First-principles data

| formula | space group | system | method | remark | result | measured |
|---|---|---|---|---|---|---|
| CaZn5Te6 | No. 162 | - | HSE12 | doubtful: the cell and its end members may not have kept one structure | formation energy referenced to the P63/mmc phases of CaTe and ZnTe 40.31 meV atom⁻¹ | - |
| LiVSe3 | No. 8 | - | PBEsol | - | transverse wave speed cT in a polycrystalline solid 1.146 km s⁻¹; θD from elastic constants 133.6 K | - |
| RuNiCu | No. 99 | at the lattice parameters of CoNiCu | r2SCAN | - | lowest zone-center optical phonon frequency (negative if imaginary) 97.12 1/cm | - |
| FrKF2 | R-3m | - | PBEsol | without LO-TO splitting | highest phonon wavenumber at q = 0 (without LO–TO splitting) 238 1/cm | - |
| ScPtGa | No. 194 | at the lattice parameters of TiPtGa | MACE-MPA-0 (machine-learned potential) | - | lowest zone-center optical phonon frequency (negative if imaginary) 77.00 1/cm | - |
| Ta3Ni2 | No. 139 | - | PET-OMat-S (machine-learned potential) | - | elastic stiffness constant C44 82.74 GPa; VRH Poisson's ratio 0.398 | - |
| β-SrCN2 | No. 166 | - | HSE06 | - | calculated direct gap Eg,dir 5.363 eV | - |
| Ag2ScF5 | Immm | at 6 GPa | MACE-MPA-0 (machine-learned potential) | - | volume 14.0 Å³ per atom | - |
| GaAlNP | No. 156 | P = 3 GPa | PBEsol | - | lowest zone-center optical phonon frequency (negative if imaginary) 106.5 1/cm | - |
| Cd2C | No. 225 | - | LDA | - | electronic density of states near the Fermi level (within about 0.4 eV) 0.129 states/eV per atom; max. Γ phonon freq. (computed cell) 388.3 1/cm | - |
| Bi2Te3 | No. 167 | - | r2SCAN | - | volume 38.5 Å³ per atom | Bi2Te3 (R-3m): volume = 33.95 Å³/atom (diffraction) |
| C15 NbCr2 | - | uniaxial strain ε = +1.6% along [001] | PET-OMat-S (machine-learned potential) | without LO-TO splitting | highest phonon wavenumber at q = 0 (without LO–TO splitting) 386 1/cm | - |